Calculated properties

chalcopyrite NaPN₂, biaxial ε_∥ = -0.8%, (001) plane by GLLB-SC -> computed band gap E_g 7.82 eV
cubic PbHfO3 (space group Pm-3m) by HSE06@PBE -> computed band gap E_g 3.54 eV [lab value: PbHfO3 (perovskite, Pbam): band gap 3.4 eV (optical measurement)]
NiTi austenite by GGA-PBEsol -> computed band gap E_g 0.00 eV [lab value: band gap 0 eV (austenite, metallic, no gap)]
Ta3Sn (space group P63/mmc) by GGA-PBEsol -> computed band gap E_g 0.00 eV [lab value: Ta3Sn (A15, Pm-3n): band gap 0 eV (a metal, no gap)]
SiGe7 (space group Pmm2) by r²SCAN+SOC -> computed band gap E_g 0.27 eV
ordered Cs₀.₅K₀.₅F (space group P4/mmm, tetragonal), with the lattice vectors of CsRbF₂ by HSE06@PBE -> computed band gap E_g 6.94 eV
wurtzite indium(III) nitride, biaxial ε_∥ = -1.2%, (112̄0) plane by GGA-PBEsol -> computed band gap E_g 0.00 eV [lab value: unstrained InN (P63mc): band gap 0.68 eV (300 K, direct)]
ordered CdSe₀.₅Te₀.₅ (space group P3m1, trigonal) by HSE06@PBE -> computed band gap E_g 1.00 eV
ordered Hg₀.₅Zn₀.₅S₀.₅Se₀.₅ (space group P3m1, trigonal) by HSE06@PBE -> computed band gap E_g 1.10 eV
ordered Mg₀.₅Zn₀.₅S (space group P4̄m2, tetragonal) by GW (G0W0 from PBE) -> computed band gap E_g 4.02 eV
caesium oxide (Cs₂O), ultrathin sheet by r2SCAN meta-GGA -> computed band gap E_g 0.90 eV
tin(II) telluride (SnTe) (space group P6₃/mmc, hexagonal) by HSE06@PBE -> computed band gap E_g 0.69 eV [lab value: SnTe (rock-salt, Fm-3m): band gap 0.3 eV (0 K, direct)]
Mg₂CdFeO₄ (space group P4/mmm, tetragonal), pressure: 10 GPa by GGA-PBEsol -> computed band gap E_g 0.00 eV
Na₂ZnBr₄ (space group Pnma, orthorhombic), biaxial ε_∥ = -1.5%, (001) plane by HSE06@PBE -> computed band gap E_g 5.00 eV
PbMoO₅ (space group Amm2, orthorhombic) by GGA-PBE -> computed band gap E_g 0.00 eV
Ga₂AlAs₃ (space group I4̄m2, tetragonal) by GW (G0W0 from PBEsol) -> computed band gap E_g 1.68 eV
calcium iridate (CaIrO₃) (space group Cmcm, orthorhombic) by optB88-vdW -> computed band gap E_g 0.00 eV [lab value: band gap 0.34 eV (post-perovskite, resistivity)]
TaCd₃ (space group Pm3̄m, cubic), +1% biaxial strain in (001), no Poisson relaxation by SCAN -> computed band gap E_g 0.00 eV
MnP-type nickel monosilicide, pressure: 10 GPa by PBE+rVV10L -> computed band gap E_g 0.00 eV [lab value: NiSi (Pnma) at ambient pressure: band gap 0 eV (metallic, no gap)]
MgZn2O3 (space group P3m1), P3m1 order with 33% unlike pairs by HSE06 hybrid DFT -> computed band gap E_g 3.01 eV [lab value: MgZn2O3 (alloy, P63mc): band gap 3.99 eV (film, optical transmission)]
Ga₃PAs₂ (space group I4̄m2, tetragonal) by PBE0 -> computed band gap E_g 2.03 eV
MgAl2O4 (space group Imma), -1.2% biaxial strain in the (010) plane by PBE0@PBE -> computed band gap E_g 7.19 eV
Ge₂ScGaS₅ (space group P3m1, trigonal), pressure: 6 GPa by DFT-LDA -> computed band gap E_g 0.00 eV
ordered AlP₀.₂₅As₀.₇₅ (space group R3m, rhombohedral), biaxial ε_∥ = -3%, (0001) plane by GGA-PBEsol -> computed band gap E_g 0.94 eV
ordered Cd₀.₄Zn₀.₆S₀.₆Se₀.₄ (space group R3m, rhombohedral), biaxial ε_∥ = -0.8%, (0001) plane by WC -> computed band gap E_g 1.34 eV
GeSi6C7 (space group R3m) by GFN1-xTB (tight binding) -> computed band gap E_g 2.28 eV
ordered PtGe₀.₅Si₀.₅ (space group Pmc2₁, orthorhombic), biaxial ε_∥ = -2%, (001) plane by revTPSS -> computed band gap E_g 0.00 eV
gallium(III) phosphide (GaP) (space group R3̄m, rhombohedral) by PBE0@PBE -> computed band gap E_g 2.11 eV [lab value: GaP (phase not stated): band gap 2.26 eV (indirect, approximate)]
ZnSnSb2 (space group I-42d) by GGA-PBEsol -> computed band gap E_g 0.00 eV [lab value: band gap 0.4 eV]
TaVS8 (space group P422), on the lattice of TaNbS8 by HSE06 hybrid DFT -> computed band gap E_g 0.00 eV
PbSrHf₂O₆ (space group Amm2, orthorhombic) by PBE0@PBE -> computed band gap E_g 5.89 eV
ZnPb₃O₄ (space group P4mm, tetragonal), with the lattice vectors of ZnSn₃O₄ by PBE0@PBE -> computed band gap E_g 2.72 eV